Computed values

According to PBEsol, RbAu3Se2 [P-3m1] has a reciprocal of the direction-averaged inverse hole effective mass of 0.359 m_0.
Experimentally, unstrained Ba2SnO4 (I4/mmm) has a volume of 16.17 Å³/atom (diffraction). At the PET-OMat-S (machine-learned potential) level, K2NiF4-type Ba$_2$SnO$_4$ (-1.5% (001) biaxial strain) shows a cell volume per atom of 16.8 Å3/atom.
According to MACE-MPA-0 (machine-learned potential), YRu$_3$Al$_2$ [No. 191] has an E$_{form}$ of -0.41 eV/atom.
When Rb2WCl6 (Fm-3m) at ambient pressure is measured, a = 9.957 Å (293 K, diffraction). According to PBE, Rb2WCl6 [Fm-3m] (at 1 GPa) has a lattice constant a of 9.958 Å, a density of 3.817 g/cm^3, an average nearest-neighbour interatomic distance of 2.634 Å, a d$_{min}$(Cl–first shell) of 2.381 Å, a longest Cl bond length in the first coordination shell of 2.381 Å and a relative volume variation of -6.945 %.
According to vdW-DF, a two-dimensional structure of Bi$_2$Te$_3$ has an ionisation energy of 5.53 eV.
At the PBEsol level, CdCu$_4$S$_5$ [No. 160] shows a density of 4.807 g/cm^3, an average nearest-neighbour interatomic distance of 2.251 Å, a lattice constant a of 3.685 Å, a c lattice constant of 46.43 Å and an average of the 4 shortest interatomic distances from the Cu site of 2.238 Å.
According to r²SCAN, cubic CsSnBr$_3$ has a CBM effective mass of 0.13 m_0.
As measured, Al2O3 (sapphire, R-3c) has a band gap of 9.0 eV (300 K). According to GW (G0W0@PBEsol), Al$_2$O$_3$ [No. 58] has a calculated energy gap of 6.16 eV.
According to MACE-MPA-0 (machine-learned potential), NaI [Fm-3m] (-4.5% uniaxial strain along [111]) has a frequency of the lowest Γ-point optical mode (negative values denote imaginary frequencies) of 97.65 1/cm.
According to r²SCAN, RuNiSi$_2$ [No. 31] has an E$_{form}$ of -0.60 eV/atom.
When ZnSe (zincblende, F-43m) is measured, the band gap is 2.7 eV (298 K). At the HSE06@PBE level, ZnSe [No. 129] shows a calculated energy gap of 2.47 eV.
At the GW (G0W0@PBEsol) level, RbNaH4N2 [Pm] (at 3 GPa) shows a calculated energy gap of 3.87 eV.
According to rev-vdW-DF2, PbGe3S4 [Pm] has an E$_{form}$ of -0.44 eV/atom.
At the PBEsol level, CuIn$_4$AuSn$_4$ [No. 5] (+0.75% (001) biaxial strain) shows a lattice constant a of 6.510 Å, a unit-cell edge length b of 11.74 Å, a c lattice constant of 6.235 Å, a density of 8.323 g/cm^3, an average nearest-neighbour interatomic distance of 2.756 Å and a d$_{min}$(Au–first shell) of 2.812 Å.
At the r²SCAN level, HfZr$_3$O$_8$ [No. 12] shows a cell volume per atom of 10.9 Å3/atom.
According to HSE06@PBE, Zn$_3$Bi$_2$S$_2$Cl$_8$ [No. 12] (remark: doubtful: the step to a band edge, which was taken from another method's bands, may not hold here) has a calculated energy gap of 3.69 eV.
Experimentally, PbF4 (I4/mmm) at ambient pressure has a volume of 14.48 Å³/atom (diffraction). At the vdW-DF-cx level, PbF$_4$ [No. 139] (external pressure of 4 GPa) shows a cell volume per atom of 13.7 Å3/atom.
At the PW91 level, In$_2$GaAlS$_6$ [No. 146] (R3 atomic arrangement with 75% mixed pairs) shows a calculated energy gap of 0.99 eV.
At the PBE+D3(BJ) level, Sb$_2$CO$_5$ [No. 44] shows a reciprocal of the direction-averaged inverse hole effective mass of 1.506 m_0.
At the PBEsol level, SrCa$_3$Zn$_2$As$_4$ [No. 38] shows an E$_{form}$ of -0.79 eV/atom.
At the PBEsol level, lonsdaleite Ge (+2.4% (10$\bar{1}$0) biaxial strain) shows a frequency of the lowest Γ-point optical mode (negative values denote imaginary frequencies) of 53.36 1/cm.
At the RPBE level, TaNbN$_2$ [No. 5] (remark: doubtful: it includes the strain energy of another functional's geometry) shows an E$_{form}$ of -1.00 eV/atom.
According to HSE06@PBE, a two-dimensional structure of As$_2$Se$_3$ (uniaxially strained by -1.6% along a shortest lattice vector) has an ionisation energy of 5.54 eV.
According to PBEsol, Ni$_4$AgCuSn$_2$ [No. 166] has a cell volume per atom of 13.5 Å3/atom.